With PET-OMAD-S (machine-learned potential), we obtain for AgBiO2 [#99] a cell volume per atom of 15.0 Å^3/atom.
With PBEsol, we obtain for Ba3ZrPb2O9 [#164] a cell volume per atom of 15.3 Å^3/atom.
Calculations on molybdenum(VI) oxide-II with rVV10 yield a ΔE_f of -2.09 eV per atom. In experiments on MoO3 (orthorhombic, Pnma), the formation enthalpy is -745.17 kJ/mol (298.15 K, combustion calorimetry).
Calculations on Pd2HgAg [C2/m] with PBE yield a cell volume per atom of 17.3 Å^3/atom.
Calculations on Sr3V2O8 [R-3m] (-1.2% uniaxial strain along [0001]) with PBEsol yield a cell volume per atom of 13.8 Å^3/atom. In experiments on unstrained Sr3V2O8 (R-3m), the volume is 14.10 Å³/atom (diffraction).
Calculations on a nanosheet of HfSnS2Se2 with r2SCAN (remark: doubtful: it includes the strain energy of another functional's geometry) yield a ΔE_f of -0.99 eV per atom.
With MACE-MPA-0 (machine-learned potential), we obtain for Fe3Ni3Si2 [#47] ((100) plane strained biaxially by -1%) a cell volume per atom of 11.2 Å^3/atom.
With PBEsol, we obtain for MnZnPd2 [Pmmm] a DOS within ~0.2 eV of E_F of 0.312 states/eV per atom, an average electron speed at the Fermi level of 6.298 10⁵ m/s, a spin polarisation of the electronic states near the Fermi level of -14.37 % and a max. atomic spin moment m_s of 3.911 μB.
With LAK, we obtain for MnFePtNi9 [#156] a magnetization M of 1.16 μB per atom.
With LDA, we obtain for barium metal [#194] (remark: doubtful) an average electron speed at the Fermi level of 2.459 10⁵ m/s.
With PBE, we obtain for hexagonal iron germanide [#191] (sheared by +1.2% between the [0001] and [1-100] axes) a magnetization M of 0.69 μB per atom. Experimentally, unstrained FeGe (B20, P213) has a saturation moment per atom of 0.5 μB (bulk, field-saturated helimagnet).
With PBEsol, we obtain for ordered InP0.5As0.5 [#156] a theoretical density of 5.201 g/cm3, a mean NN distance of 2.574 Å, a length of lattice vector a of 4.230 Å, a c of 20.74 Å and an avg. NN distance at the In site (4 neighbors) of 2.591 Å.
With PBE, we obtain for KSbS2 [R-3m] a lowest zone-center optical phonon frequency (negative if imaginary) of 36.81 cm^-1, an average high-frequency dielectric constant of 8.331 and a static refractive index n(0) averaged over directions of 2.886.
Calculations on a sheet of Hf2TaSe6 with LDA yield a calculated VBM–CBM gap of 0.00 eV.
With PBEsol, we obtain for potassium tetrafluorogallate [#119] a calculated minimum vertical band gap of 4.891 eV.
With PET-OMat-S (machine-learned potential), we obtain for α-zirconium [#194] (+1% [11-20] uniaxial strain) (remark: without LO-TO splitting) a highest optical phonon frequency at Γ of 138 cm^-1.